GGA-PBEsol gives K2ThAu2Te4 (potassium thorium gold telluride) in C2/m a lattice constant b of 4.543 Å, a lattice constant c of 8.145 Å, a density of 6.761 g/cm³, a mean distance to the nearest neighbour of 2.935 Å and a β of the conventional cell of 115.3 °.
Experiment gives PbBiVO5 (P-1) a = 5.609, b = 7.111, c = 7.298 Å (298 K, X-ray and neutron diffraction, on the paper's own axes). r²SCAN gives PbBiVO5 in P-1 (-1% uniaxial strain along [001]) a lattice constant b of 7.119 Å, a lattice constant c of 7.111 Å, a density of 7.023 g/cm³, a mean distance to the nearest neighbour of 1.896 Å, a shortest distance from O to its first shell of neighbours of 1.695 Å and a longest distance from O to its first shell of neighbours of 2.246 Å.
r²SCAN gives CaAuF5 (calcium gold fluoride) in P-1 ((001) biaxial strain, ε = +1%) (remark: doubtful: two programs disagree under PBEsol) a lattice constant b of 5.135 Å.
When unstrained TeO2 (tetragonal 422, P41212) is measured, the density is 5990 kg/m³. r²SCAN predicts that TeO2 in C2 ((100) biaxial strain, ε = +3%) has a lattice constant b of 4.798 Å, a lattice constant c of 5.523 Å, a density of 5.393 g/cm³, a mean distance to the nearest neighbour of 1.886 Å, a longest distance from Te to its first shell of neighbours of 1.981 Å and a strain normal to the (100) plane of -2.947 %.